Crystal  Space group  Case  Theory  Remark  Result  expt.
Sn5Cd3O8  P4mm  -  rVV10  -  mass per unit volume 5.421 g cm⁻³; average nearest-neighbor distance 2.236 Å; lattice parameter a 4.021 Å; c-axis lattice parameter 20.05 Å; mean bond length between the Cd site and its 2 nearest neighbours 2.297 Å  -
Zn5S2Te3  R3m  uniaxial ε_[1-100] = -2.25%, ε_⊥ = 0  Stillinger-Weber (force field)  -  energy relative to the unstrained structure 6.977 meV/atom; uniaxial stress (tension positive) -4.138 GPa  -
TaWO4  Cmmm  -  DFT-PBEsol  -  near-Fermi-level density of states (DOS, window half-width ≈ 0.2 eV) 0.508 states/eV per atom  -
Ta4VN5  I4/m  -  DFT-PBEsol  -  net magnetic moment μ 0.1 Bohr magnetons per atom  -
Sb2Sr2CaCu2O8  I4/mmm  -  DFT (LDA)  -  cell volume per atom 13 Å³/atom  -
Hg2ZnTe3  C2  uniaxial ε_[100] = +1%, ε_⊥ = 0  DFT (LDA)  doubtful  average electron effective mass 0.23 m₀  -
SnGe2Si5  P3m1  (0001) plane strained biaxially by +1.6%  DFT-PBEsol  -  cell volume per atom 23 Å³/atom  -
CoNiSi4  R-3m  +1% biaxial strain in the (0001) plane  DFT-PBEsol  -  near-Fermi-level density of states (DOS, window half-width ≈ 0.2 eV) 0.184 states/eV per atom; energy relative to the unstrained structure 2.908 meV/atom; average in-plane normal stress (+ tensile, − compressive) 3.586 GPa  -
InAlP2  R3m  (0001) plane strained biaxially by +1%  DFT-PBE  -  theoretical electronic band gap 1.2 eV  In0.5Al0.5P (zincblende random alloy, F-43m): smallest direct gap 2.6 eV (film, low-temperature optical absorption)
SrLu2Mn2O7  C2/m  -  DFT (r2SCAN)  -  net magnetic moment μ 0.7 Bohr magnetons per atom  -
InScN2  P3m1  -  GW (G0W0 from PBE)  -  theoretical electronic band gap 2.0 eV  -
RuCoAl2  P4/mmm  -  MACE-MPA-0 (machine-learned potential)  -  lowest optical-branch frequency at the BZ center (negative for an imaginary mode) 165.1 cm⁻¹  -
Hf3Zr2S10  -  atomically thin sheet, uniaxially strained by +1.5% along a shortest lattice vector, transverse dimensions unchanged  PET-OMat-S (machine-learned potential)  -  energy relative to the unstrained structure 1.987 meV/atom; uniaxial stress as force per unit width (positive for tension) 1.069 N/m  -
SiO2  I41/amd  +4.5% biaxial (100) strain at constant perpendicular cell length  SevenNet-0 (machine-learned potential)  -  energy relative to the unstrained structure 45.04 meV/atom; average in-plane normal stress (+ tensile, − compressive) 17.50 GPa  -
Na3PO4  I-42m  same cell size and shape as Na3VO4  DFT-PBE  -  average electron effective mass 0.50 m₀  -
rhombohedral BaTiO3  -  -  DFT-PBE  without LO-TO splitting  highest-frequency Γ mode without LO–TO splitting 542 cm⁻¹  highest zone-centre phonon 522 cm⁻¹ (single crystal, Raman scattering)
hexagonal diamond Si  P63/mmc  -  DFT-PBE  without LO-TO splitting  highest-frequency Γ mode without LO–TO splitting 498 cm⁻¹  highest zone-centre phonon 516 cm⁻¹ (4-layer polytype, powder, Raman at room temperature)
Ta2W2MoN5  P3m1  (0001) plane strained biaxially by +2.4%  DFT-PBEsol  -  strain along the (0001) plane normal -1.395 %  -
sinoite (Si2N2O)  -  (010) plane strained biaxially by -3%  DFT-PBE  -  lattice parameter a 8.697 Å; lattice parameter b 5.624 Å; c-axis lattice parameter 4.751 Å; mass per unit volume 2.864 g cm⁻³; average nearest-neighbor distance 1.662 Å; minimum distance from O to its nearest neighbors 1.628 Å  Si2N2O (Cmc21): a = 8.843, b = 5.473, c = 4.835 Å (diffraction, on the paper's own axes); unstrained Si2N2O (Cmc21): density 2.8 g/cm³ (theoretical (fully dense) density)
Co6SnGeC2  P4/mmm  -  PW91  -  near-Fermi-level density of states (DOS, window half-width ≈ 0.2 eV) 0.821 states/eV per atom; degree of spin polarisation around E_F -5.64 %; largest on-site spin moment 0.410 μ_B  -
AgVO3  Fd-3m  -  DFT-PBEsol  -  theoretical electronic band gap 0.4 eV  -
Cs2TlGaF6  Fm-3m  -  PET-OMAD-S (machine-learned potential)  -  Voigt–Reuss–Hill shear modulus 15.52 GPa; Hill-averaged Young's modulus 41.43 GPa; elastic stiffness c11 76.34 GPa; elastic stiffness c12 24.41 GPa; elastic stiffness c44 10.86 GPa; Poisson's ratio ν_H in the Hill approximation 0.335  -
MnCuTe2  P-3m1  [11-20], [0001] shear strain component = +4.5%  DFT-PBEsol  -  net magnetic moment μ 1.0 Bohr magnetons per atom  -
AgGd2Ge2  P4/mbm  -  PET-OMat-S (machine-learned potential)  -  elastic stiffness c44 58.38 GPa; Poisson's ratio ν_H in the Hill approximation 0.268; longitudinal wave speed c_L in a polycrystal 3.783 km/s; transverse elastic wave velocity in the polycrystal 2.130 km/s; θ_D from elastic constants 249.7 K  -